Computed values

We ran HSE06 on GaGeO3 (P-31m) and found that its computed min. direct gap is 4.03 eV.
When Mg2ZnAs2 (P3m1) is calculated with HSE06, the computed min. direct gap is 1.44 eV.
We ran HSE06 on SrCaMgAs2 (Cmc2_1) and found that its computed min. direct gap is 1.84 eV.
When Cs2Ba2O3 (R-3m) is calculated with HSE06, the computed min. direct gap is 2.39 eV.
When LiHC2O2 (P-1) is calculated with HSE06, the computed min. direct gap is 4.52 eV.
We ran HSE06 on GaAl2N3 (Cm) and found that its computed min. direct gap is 4.68 eV. Experimentally, GaAl2N3 (alloy, P63mc) has a band gap of 4.87 eV (film, optical transmittance and reflectance).
We ran HSE06 on Li6O(AsO4)Cl (F-43m) and found that its computed min. direct gap is 5.87 eV.
We ran HSE06 on cubic K2SiF6 (Fm-3m) and found that its computed min. direct gap is 9.91 eV. Measurements on K2SiF6 (Fm-3m) find an optical gap of 9.6 eV (powder, 7.3 K, exciton peak in synchrotron VUV luminescence excitation spectrum).
We ran HSE06 on Li2AgF5 (C2/c) and found that its computed min. direct gap is 2.20 eV.
When anti-K2NiF4-type Ba4Sb2O is calculated with HSE06, the computed min. direct gap is 1.16 eV.
We ran HSE06 on BaGa2GeSe6 (BGGSe) (P1) and found that its computed min. direct gap is 2.88 eV, its calculated density is 4.95 g/cm³ and its E_compound − E_competing phases is 20 meV/atom. Measurements on BaGa2GeSe6 (R3) find a band gap of 2.81 eV. Measurements on BaGa2GeSe6 (trigonal, R3) find a density of 5.201 g/cm³ (X-ray density).
We ran HSE06 on Sb2TeS2 (C2/m) and found that its computed min. direct gap is 1.74 eV.
We ran r2SCAN+U on Mn2GeO4 (Pbam) and found that its computed min. direct gap is 1.50 eV and its computed energy gap including spin-orbit interaction is 1.50 eV.
We ran HSE06 on ordered ZnTe0.5Se0.5 (P-4m2) and found that its computed min. direct gap is 1.94 eV and its computed energy gap including spin-orbit interaction is 1.69 eV. Experiment gives ZnTe0.5Se0.5 (alloy, F-43m) a band gap of 2.3 eV.
We ran HSE06 on BiGeTe3 (P-31m) and found that its computed min. direct gap is 0.49 eV and its computed energy gap including spin-orbit interaction is 0.14 eV.
We ran HSE06 on K2NiF4-type potassium tetrafluorocobaltate(II) (I4/mmm) and found that its computed min. direct gap is 5.09 eV, its calculated density is 3.22 g/cm³ and its E_compound − E_competing phases is -4 meV/atom. Experimentally, it has a density of 3.22 g/cm³.
We ran HSE06 on SnGe2O6 (C2/c) and found that its computed min. direct gap is 4.33 eV.
We ran r2SCAN+rVV10 on KGe3As3 (Pnma) and found that its computed min. direct gap is 1.04 eV.
We ran HSE06 on SrGa2S4 (strontium gallium sulfide) (Cccm) and found that its computed min. direct gap is 3.94 eV.
We ran HSE06 on Ga2SiTe (I-42d) and found that its computed min. direct gap is 1.57 eV and its computed energy gap including spin-orbit interaction is 1.29 eV.
We ran HSE06 on NaPrTe2 (R-3m) (remark: 4f levels left out) and found that its computed min. direct gap is 2.71 eV.
We ran HSE06 on Sc2Ti2O7 (Fd-3m) and found that its computed min. direct gap is 4.00 eV.
We ran HSE06 on HgCd2Te3 (Cc) and found that its computed min. direct gap is 1.01 eV.
When marcasite-type RuAs2 (Pnnm) is calculated with HSE06, the computed min. direct gap is 1.57 eV and the computed energy gap including spin-orbit interaction is 0.97 eV. Experimentally, it has a band gap of 0.69 eV (powder, temperature-dependent resistivity).
When rosiaite-type calcium metaantimonate is calculated with HSE06, the computed min. direct gap is 5.10 eV.
We ran r2SCAN0 on BaBe2(PO4)2 (P-3m1) and found that its computed min. direct gap is 7.86 eV, its calculated density is 3.53 g/cm³ and its E_compound − E_competing phases is -63 meV/atom. Measurements on BaBe2(PO4)2 (minjiangite, P6/mmm) find a density of 3.49 g/cm³ (single crystal, calculated from X-ray cell).
When BiRuTe (P21/c) is calculated with r2SCAN, the computed min. direct gap is 0.69 eV.
When Sr2OsH6 (Fm-3m) is calculated with HSE06, the computed min. direct gap is 3.73 eV.
When K2ZrGe2O7 (C2/c) is calculated with HSE06, the computed min. direct gap is 5.93 eV.
We ran HSE06 on Be2Si2AsP3 (C2) and found that its computed min. direct gap is 1.77 eV.
We ran HSE06 on Tl3AlF6 (thallium hexafluoroaluminate) (R-3) and found that its computed min. direct gap is 5.23 eV.
We ran HSE06 on Mg2V2O7 (magnesium pyrovanadate) (C2/m) and found that its computed min. direct gap is 4.18 eV.